Calculated properties

| formula | symmetry | case | method | remark | result | measured |
|---|---|---|---|---|---|---|
| HfZrPb4 | P-1 | - | vdW-DF-cx | doubtful: it includes the strain energy of another functional's geometry | formation energy referenced to the Cmcm phases of ZrPb2 and HfPb2 0.159 meV atom⁻¹ | - |
| NbKO3 | Amm2 | biaxial ε_∥ = -1.6%, (010) plane | r2SCAN meta-GGA | without LO-TO splitting | top zone-centre optical mode 601 1/cm | unstrained NbKO3 (orthorhombic perovskite, Amm2): highest zone-centre phonon 602 cm⁻¹ (ceramic, 300 K, Raman scattering) |
| Al2Pd4TiHf | P-6m2 | - | PET-OMat-S (machine-learned potential) | - | volume 16.6 Å3/atom | - |
| BeSiBi2 | I-42d | - | HISS+SOC | - | computed E_gap 0.28 eV | - |